Q: What does GGA-PBEsol give for In3GaO6 in R3, rhombohedral ((0001) plane strained biaxially by -2.4%)?
A: The mean electron mass is 0.18 m_e.

Task: estimate the GGA-PBEsol result for MnFePd2 in I-4m2, tetragonal.
Answer: net moment 0.1 μB/atom

Task: estimate the GGA-PBEsol result for BAl3As3Sb in Ima2.
Answer: volume 22 Å³/atom

Task: estimate the HSE result for In8P3As5 in Pm, monoclinic (Pm configuration, 42% heteroatomic pairs).
Answer: calculated band gap 0.7 eV

Task: estimate the RPBE result for a sheet of CuScAsCl.
Answer: density of states within about 0.2 eV of the Fermi level 0.996 states/eV per atom

Q: What does vdW-DF-cx give for In2Ga2P3Sb in Amm2, orthorhombic?
A: The calculated band gap is 0.0 eV.

Q: What does HSE06@PBE give for ZrSiC2 in P63mc, hexagonal?
A: The calculated band gap is 1.3 eV.

Q: What does PET-OMat-S (machine-learned potential) give for ilmenite-type lithium niobate ((0001) plane strained biaxially by +1.2%) (remark: without LO-TO splitting)?
A: The top optical phonon is 741 cm-1.
Experiment gives unstrained LiNbO3 (R-3) a highest zone-centre phonon of 738 cm⁻¹ (powder, Raman scattering).

Q: What does PBE+D3(BJ) give for InBNP in Cm, monoclinic?
A: The density is 4.411 g/cm³, the mean distance to the nearest neighbour is 1.700 Å, the lattice constant a is 4.142 Å, the lattice constant b is 6.128 Å, the lattice constant c is 5.334 Å and the β of the conventional cell is 108.4 °.

Task: estimate the SevenNet-0 (machine-learned potential) result for WMoSb2I2 in P-6m2, hexagonal (remark: doubtful: it includes the strain energy of another functional's geometry).
Answer: energy of formation 0.2 eV/atom

Q: What does AM05 give for breithauptite (nickel antimonide)?
A: The density of states within about 0.2 eV of the Fermi level is 0.546 states/eV per atom and the mean Fermi velocity is 5.930 10⁵ m/s.

Q: What does GGA-PBE give for FeB-type TiSi in Pnma (-3% uniaxial strain along [100], other dimensions held)?
A: The density of states within about 0.2 eV of the Fermi level is 0.300 states/eV per atom, the energy relative to the unstrained cell is 9.523 meV/atom and the uniaxial stress, positive in tension is -7.075 GPa.